1. C14 TaCo2, under biaxial strain of -1% in the (0001) plane: PET-OMat-S (machine-learned potential) volume 12.5 Å3/atom; vs measured: unstrained TaCo2 (Fd-3m): volume 12.59 Å³/atom (diffraction)
2. KNa2Ag3O6 [C2/m]: DFT-r2SCAN volume 13.9 Å3/atom
3. Zr2TiWSi4 [#6]: PET-OMat-S (machine-learned potential) volume 16.1 Å3/atom
4. ε-Ni3N, under biaxial strain of +3% in the (10-10) plane: SevenNet-l3i5 (machine-learned potential) volume 10.0 Å3/atom
5. Sr2RuAuZn6 [#12]: HSE12s (remark: doubtful) volume 22.9 Å3/atom
6. ordered Ta0.25Nb0.75P2 [#1]: DFT-PBEsol volume 15.6 Å3/atom
7. ZrAu3S4 [P-43m]: DFT (LDA) volume 24.6 Å3/atom
8. TiNb2AlC2 [P63/mmc]: PET-OMAD-S (machine-learned potential) volume 12.9 Å3/atom